First-principles data

At the r2SCAN+rVV10 level, Ni<sub>6</sub>Ti<sub>7</sub> (space group R-3m) (+1.5% (0001) biaxial strain) shows a volume of 13.6 A^3/atom.
According to rev-vdW-DF2, InB3N2As2 (space group Pmm2) has a volume of 15.2 A^3/atom.
At the r2SCAN+D3(BJ) level, In<sub>3</sub>AlBr<sub>12</sub> (space group C2) (+0.8% (100) biaxial strain) shows a volume of 30.7 A^3/atom.
According to r2SCAN-L, CrB-type niobium monoboride (+3% (010) biaxial strain) has a volume of 12.0 A^3/atom. In the lab, unstrained NbB (Cmcm) shows a volume of 11.39 Å³/atom (diffraction).
According to PET-MAD-S 1.6 (machine-learned potential), La<sub>4</sub>PTe<sub>3</sub> (space group Cmmm) has a volume of 32.5 A^3/atom.
At the DFT (r2SCAN) level, In<sub>3</sub>Se<sub>2</sub> (space group R-3m) shows a volume of 27.0 A^3/atom.
At the DFT-PBEsol level, Ga<sub>5</sub>Ir<sub>2</sub>Ba (space group Immm) shows a volume of 19.4 A^3/atom.
At the rVV10 level, C<sub>14</sub>H<sub>24</sub>N<sub>2</sub>NiO<sub>15</sub>P<sub>4</sub> (space group C2/c) (-1% (001) biaxial strain) shows a volume of 9.3 A^3/atom. Experimentally, unstrained C14H24N2NiO15P4 (C2/c) has a volume of 9.56 Å³/atom (293 K, diffraction).
At the SevenNet-l3i5 (machine-learned potential) level, AgAuGa2Se4 (space group I-4) (+0.75% uniaxial strain along [100]) shows a volume of 25.8 A^3/atom.
At the r2SCAN+D3(BJ) level, C14H14Br2N2OZn (space group P-1) (remark: doubtful: the cell isn't fully relaxed) shows a volume of 11.2 A^3/atom.
At the PET-MAD-S 1.6 (machine-learned potential) level, HgMgNa<sub>2</sub>F<sub>6</sub> (space group R3) (R3-type order, 46% pairs of dissimilar atoms) shows a volume of 13.5 A^3/atom.
At the DFT-PBEsol level, Pd<sub>3</sub>Mn (space group P6<sub>3</sub>/mmc) shows a volume of 14.4 A^3/atom. As measured, Pd3Mn (I4/mmm) has a volume of 14.83 Å³/atom (diffraction).